| formula | space group | case | observed | theory | remark | result |
|---|---|---|---|---|---|---|
| NiPdAu2In8 | I4/mmm | - | - | r²SCAN | - | lowest optical phonon frequency at Γ (imaginary shown as negative) 61.17 cm⁻¹ |
| ringwoodite (Mg2SiO4) | - | under biaxial strain of +3% in the (110) plane | unstrained Mg2SiO4 (Fd-3m): volume 9.36 Å³/atom (diffraction) | r²SCAN | - | V/N 9.8 Å³ per atom |
| Ba2CoZnO2Se2 | P3m1 | - | - | HSE | not the ground state | net spin moment 0.38 μB per atom |
| Sr2PdGe | Amm2 | - | - | r²SCAN | - | V/N 29.0 Å³ per atom |
| MgPd4Zn2Ga | P4/mmm | - | - | r²SCAN | - | heat of formation -0.64 eV atom⁻¹ |
| Cu2HgPbS4 | I-42m | - | - | r2SCAN+rVV10 | - | heat of formation -0.34 eV atom⁻¹ |
| CuAlSn | F-43m | - | - | HSE | - | theoretical energy gap 0.00 eV |
| Al2SSe2 | I41md | - | - | r2SCAN+rVV10 | - | heat of formation -1.04 eV atom⁻¹ |
| Y2Au2Te | P-6m2 | - | - | MACE-MPA-0 (machine-learned potential) | - | bulk modulus B 69 GPa |
| Hf2TiRu3Fe3Ge3 | Imm2 | - | - | HSE | - | theoretical energy gap 1.32 eV |
| MgYAu2 | P63/mmc | - | - | r²SCAN | - | crystallographic density D_x 10.00 g cm⁻³; average nearest-neighbor distance 2.848 Å; lattice parameter along the a axis 4.636 Å; lattice constant c 9.049 Å; Y-site bond length averaged over the 8 nearest neighbours 3.056 Å |
| ordered Ba0.5Sr0.5SnS2 | P2/m | - | - | OFR2 | - | electron effective mass m* 0.29 m_e |
| CuTl2PSe2 | I-4m2 | - | - | HSE | - | theoretical energy gap 0.00 eV |
| BaSr2SnC | P4/mmm | - | - | WC | - | theoretical energy gap 0.00 eV |
| C49-TiSi2 | - | under biaxial strain of +2% in the (100) plane | - | r²SCAN | - | lowest optical phonon frequency at Γ (imaginary shown as negative) 194.7 cm⁻¹ |
| GaAl2Sb3 | P3m1 | at 8 GPa | - | PET-OMAD-S (machine-learned potential) | - | κ_l,avg (300 K) 11.94 W/(m·K); κ_L perpendicular to c at room temperature 12.93 W/(m·K); κ_ph ∥ c at room temperature 9.963 W/(m·K); directionally averaged lattice thermal conductivity at room temperature without isotope scattering 12.07 W/(m·K) |
| TaB3 | C2/m | on the lattice of VB3 | - | HSE | - | N(E) within ~0.2 eV of E_F 0.073 states/eV per atom |
| AcAgOTe | P4/nmm | - | - | CAM-B3LYP | without LO-TO splitting | highest phonon wavenumber at q = 0 (without LO–TO splitting) 408 cm⁻¹ |
| Pd3PtSn4 | Pm | - | - | GGA-PBEsol | - | N(E) within ~0.4 eV of E_F 0.267 states/eV per atom; ω_max(Γ) of the simulation cell 191.4 cm⁻¹; mixing energy relative to PdSn and PtSn in the Pnma structure -7.195 meV atom⁻¹ |
| RbNa2H2F | I4/mmm | - | - | DD-RSH-CAM | - | theoretical minimum direct band gap 6.941 eV |
| AlB2N3 | P63mc | - | - | r²SCAN | - | lowest optical phonon frequency at Γ (imaginary shown as negative) 130.0 cm⁻¹; κ_l,avg (300 K) 86.80 W/(m·K); κ_L perpendicular to c at room temperature 100.4 W/(m·K); κ_ph ∥ c at room temperature 59.54 W/(m·K); directionally averaged lattice thermal conductivity at room temperature without isotope scattering 91.57 W/(m·K) |
| BaLaPd2Sb2 | P-3m1 | - | - | DFT-LDA | doubtful: it includes the strain energy of another functional's geometry | heat of formation -1.01 eV atom⁻¹ |
| ordered Si0.5Sn0.5 | Cm | external pressure of 3 GPa | - | HSEsol | doubtful | theoretical minimum direct band gap 0.459 eV |
| SrO | P42/mnm | on the lattice of BaO | unstrained SrO (NaCl structure, Fm-3m): smallest direct gap 5.79 eV (2 K, at X) | DD-RSH-CAM+SOC | - | theoretical minimum direct band gap 5.122 eV |